Calculated properties

* In2Si2O7 [Fd-3m], at 5 GPa: SCAN+rVV10 orientationally averaged effective hole mass (harmonic average) 1.584 mₑ
* Cu₃NbSeTe₃ [R3m]: WC orientationally averaged effective hole mass (harmonic average) 0.360 mₑ
* Y3ScO6 [R3], -0.8% uniaxial strain along [0001]: r2SCAN meta-GGA (remark: doubtful) orientationally averaged effective hole mass (harmonic average) 2.578 mₑ
* stishovite (SiO2) [P42/mnm]: DFT (PBEsol) orientationally averaged effective hole mass (harmonic average) 1.223 mₑ
* ordered Ba₁.₅Ca₀.₅GeO₄ [P3̄m1]: DFT (PBEsol) (remark: doubtful) orientationally averaged effective hole mass (harmonic average) 2.938 mₑ
* Ba₂Mg₂Sb₃ [C2/m], +0.5% uniaxial strain along [001]: r2SCAN meta-GGA orientationally averaged effective hole mass (harmonic average) 0.447 mₑ, E_strain 0.150 meV/atom, σ_uniaxial (tensile > 0) 0.315 GPa
* rhombohedral tungsten disulfide, +3% shear strain between [1-100] and [11-20]: DFT-LDA orientationally averaged effective hole mass (harmonic average) 0.730 mₑ, E_strain 4.894 meV/atom, shear component of the stress tensor 3.086 GPa; vs measured: WS2 (single layer, P63/mmc): hole mass 0.39 m_e (monolayer, film, 300 K, parabolic fit of ARPES bands)
* Al5P2Sb3 [Imm2]: DFT (PBEsol) orientationally averaged effective hole mass (harmonic average) 0.287 mₑ